Simulation summary

Sn2Fe2Y (space group I4/mmm), in the YPd2Sn2 lattice
functional: r²SCAN+SOC
magnetic moment: 1.09 μB per atom

rock-salt nickel oxide, AFM, alternating (001) planes
functional: HSEsol
largest spin moment on one atom: 1.715 μB
experiment: NiO (rock salt, Fm-3m): ordered moment 2 μB (for Ni)

NiYb2BaO5 (space group Immm)
functional: r2SCAN meta-GGA
volume: 13.1 Å³ per atom
experiment: volume 13.11 Å³/atom (diffraction)

Mo3SSe5 (space group Cm), -0.75% (001) biaxial strain
functional: MACE-MPA-0+D3(BJ) (machine-learned potential)
volume: 19.5 Å³ per atom